Simulation summary

CHGNet 0.3.0 (machine-learned potential) predicts that Co₃MoRu₄ (No. 35) (at 1.5 GPa) has a cell volume per atom of 12.9 Å³/atom.
PBEsol predicts that Al₂NbO₈Ta (No. 30) (at 12 GPa) has a cell volume per atom of 9.6 Å³/atom.
r²SCAN+D3(BJ) predicts that C₁₂F₈N₄S₂ (No. 12) (at 1.5 GPa) has a longest F–X distance (X = first-shell neighbor) of 1.321 Å and a ΔV/V of -8.066 %.
MACE-MPA-0 (machine-learned potential) gives YbCuIn2 (Cmcm) a cell volume per atom of 22.3 Å³/atom.
PET-OMat-S (machine-learned potential) predicts that Fe₃Mn₃Pt₂ (No. 166) (at 4.5 GPa) (remark: not the ground state) has a cell volume per atom of 13.0 Å³/atom.
RPA@r²SCAN predicts that AlPO4 (Cmcm) has an E_form of -2.83 eV/atom. Experimentally, AlPO4 (phase not stated) has a formation enthalpy of -1733.8 kJ/mol (single crystal, 298 K).
SCAN+rVV10 predicts that RbFeCl3 (Pm-3m) (-0.75% uniaxial strain along [001]) has a maximum site-projected spin moment of 3.490 μ_B. When unstrained RbFeCl3 (P63/mmc) is measured, the ordered moment is 2 μB (for Fe, 1.6 K, neutron powder diffraction).
PET-OMat-S (machine-learned potential) gives Cd₄SSe₂Te (No. 1) (ordered, space group P1, 80% unlike pairs) a cell volume per atom of 30.4 Å³/atom.
HSE06 gives Co₄Sc₅Si (No. 123) a net magnetic moment μ of 0.20 μB/atom.
SOGGA gives HgIn₄Sb₄Se (No. 160) ([11-20] axis strained uniaxially by +1.6%) a cell volume per atom of 33.4 Å³/atom.
PBEsol gives Sc4SeTe2 (R-3m) (+1% biaxial strain in the (11-20) plane) a cell volume per atom of 23.8 Å³/atom.
vdW-DF-cx gives PtSe₆SnZr (No. 149) a calculated direct band gap of 0.773 eV.